First-principles data

DD-RSH-CAM gives P at the Si position (P$_\text{Si}$) in O$_6$Si$_2$Ti [C2/c] a transition level above valence band (+1/0) of 4.56 eV and a transition level below conduction band (+1/0) of 2.88 eV.
r2SCAN meta-GGA gives the (101) surface of Pt2AuAl [P4/mmm] (ending in Pt over Al) a work function of 4.70 eV.
r2SCAN+U predicts that the (10$\bar{1}$) surface plane of Ca$_2$CrHfO$_6$ (calcium chromium hafnium oxide) [P2$_1$/c] (outermost layer O, subsurface O and O) has a moment within spheres of topmost atoms (Cr) of 1.50 μB.
r2SCAN meta-GGA predicts that IrSiTe [P2$_1$/c] has a volume of 19.4 Å³ per atom.
r2SCAN with HSE06 band edges predicts that Cr at the Ca position (Cr$_\text{Ca}$) in ordered Sr$_{0.8}$Ca$_{0.2}$O [I4/m] (remark: further charges may be stable) has an emission width at 300 K (electron capture at charge +2) of 0.80 eV.
r2SCAN+U predicts that the (001) surface plane of La$_2$MnVO$_6$ (lanthanum manganese vanadium oxide) [P2$_1$/c] (outermost layer La$_2$O$_2$, subsurface 2 O, from the bulk band edges) has an electron affinity of 1.65 eV.
r2SCAN with HSE06 band edges predicts that interstitial As in Al2AsP [P-4m2] (remark: further charges may be stable) has a unpaired electrons (charge +3) of 0.00, a unpaired electrons (charge +1) of 0.00, a unpaired electrons (charge 0) of 1 and a unpaired electrons (charge -1) of 0.00.
r2SCAN+rVV10 with HSE06 band edges predicts that Zn on Te's site in MgZnTe2 [P-4m2] has an emission width at 300 K (electron capture at charge +1) of 0.37 eV.
r2SCAN+rVV10 with HSE06 band edges predicts that N on Te's site in MgCdTe2 [Cm] (site 2a at 0.81 0 0.93) (remark: further charges may be stable) has a unpaired electrons (charge 0) of 1 and a unpaired electrons (charge -1) of 0.00.
r2SCAN meta-GGA gives the (010) surface of Zr(SeO3)2 [P21/c] (ending in O over O) an outer atoms move out from slab middle (O) of -1.16 Å.
r2SCAN meta-GGA gives a self-trapped hole (STH) in lead tetraborate [Pmn2$_1$] a trapping energy of 0.31 eV, a level above valence band of 1.74 eV, a distortion energy of 1.43 eV and a hopping barrier of 0.11 eV.
r2SCAN+rVV10 predicts that tritin tetroxide [P2$_1$/c] has a computed band gap of 2.08 eV. As measured, Sn3O4 (P21/c) has a band gap of 2.61 eV (nanostructure, diffuse reflectance).